First-principles data

r2SCAN+rVV10 predicts that In<sub>2</sub>Ge<sub>2</sub>S<sub>3</sub> (R3m) has a calculated band gap of 0.79 eV.
r2SCAN+rVV10 gives FeV<sub>3</sub>S<sub>4</sub>Cl<sub>4</sub> (Cc) a calculated band gap of 0.14 eV.
r2SCAN+rVV10 gives Si<sub>3</sub>As<sub>2</sub>S<sub>3</sub> (P-3m1) a calculated band gap of 0.00 eV.
r2SCAN+U predicts that Pr<sub>2</sub>Co<sub>2</sub>O<sub>7</sub> (Fd-3m) (remark: 4f levels left out) has a calculated band gap of 0.46 eV.
r²SCAN predicts that TaPt<sub>2</sub>B (P4/nmm) has a calculated band gap of 0.00 eV.
HSE gives α-bismuth ferrite a calculated band gap of 3.41 eV.
r²SCAN predicts that Mo<sub>4</sub>RhB<sub>4</sub> (Amm2) has a calculated band gap of 0.00 eV.
DD-r2SCANH with spin-orbit coupling predicts that xenotime-type scandium arsenate has a calculated band gap of 7.29 eV.
r2SCANh predicts that MnZrO<sub>3</sub> (R3c) has a calculated band gap of 4.15 eV.
HSE gives T-yttrium niobate a calculated band gap of 5.46 eV. Experimentally, YNbO4 (C2/c) has an optical gap of 4.4 eV (at an unstated temperature, from Tauc plots of transmittance, on a single crystal).
r2SCAN+rVV10 predicts that SnVO<sub>3</sub>F (C2/c) has a calculated band gap of 0.50 eV.
r2SCAN+U+rVV10 predicts that YCoTiI<sub>7</sub> (C2/m) has a calculated band gap of 1.34 eV.
r²SCAN gives CaMn<sub>2</sub>Co<sub>5</sub> (P6<sub>3</sub>/mmc) a calculated band gap of 0.00 eV.
HSEsol predicts that MgBeH4 (Pnma) has a calculated band gap of 5.23 eV.
HSE gives In<sub>5</sub>Al<sub>7</sub>O<sub>18</sub> (P222<sub>1</sub>) a calculated band gap of 4.32 eV.
HSE predicts that Sr<sub>5</sub>GeSb<sub>2</sub> (Pnma) has a calculated band gap of 0.86 eV.
r2SCAN+rVV10 predicts that Zn<sub>2</sub>Nb<sub>2</sub>Se<sub>5</sub> (P3m1) has a calculated band gap of 0.00 eV.
r²SCAN gives tetragonal sodium tantalate (P4/mbm) a calculated band gap of 2.82 eV. Measurements on NaTaO3 (orthorhombic, Pnma) find a band gap of 4.1 eV (direct).
HSE predicts that Si<sub>2</sub>B<sub>2</sub>O<sub>7</sub> (C2/m) has a calculated band gap of 7.01 eV.
r2SCAN+U predicts that NiZr<sub>2</sub>O<sub>5</sub> (C2/c) has a calculated band gap of 3.73 eV.
HSE gives boron oxide (Fdd2) a calculated band gap of 8.65 eV. As measured, B2O3 (phase not stated) has a band gap of 9.0 eV.
r²SCAN predicts that MgNiTi<sub>4</sub>N<sub>6</sub> (P2<sub>1</sub>/m) has a calculated band gap of 0.00 eV.
HSE gives (ClO<sub>2</sub>F)<sub>2</sub>·HF (P1) a calculated band gap of 4.84 eV.
r2SCAN+rVV10 gives GaTiSbO6 (P42nm) a calculated band gap of 2.12 eV.
r²SCAN gives Mn7OsIr2Ga2 (I-4m2) a calculated band gap of 0.00 eV.
r²SCAN gives BaIrTe3 (P4/nmm) a calculated band gap of 0.00 eV.
HSE predicts that TlInO<sub>3</sub> (R-3) has a calculated band gap of 1.23 eV.
HSE gives PtTcO<sub>4</sub> (I4<sub>1</sub>md) a calculated band gap of 1.30 eV.
HSE predicts that Mg<sub>3</sub>SbN (P6<sub>3</sub>/mmc) has a calculated band gap of 0.45 eV. In experiments on Mg3SbN (Pm-3m), the smallest direct gap is 1.3 eV (film, 295 K, optical absorption onset).
r2SCAN+rVV10 gives La<sub>3</sub>ScAs<sub>4</sub> (C2/m) a calculated band gap of 0.00 eV.
G0W0 with spin-orbit coupling gives indium(III) telluride (P6<sub>1</sub>) a calculated band gap of 1.61 eV. Measurements on In2Te3 (α, F-43m) find a band gap of 1.12 eV (300 K, electrical).
r²SCAN predicts that Pd3Ge (Cmcm) has a calculated band gap of 0.00 eV.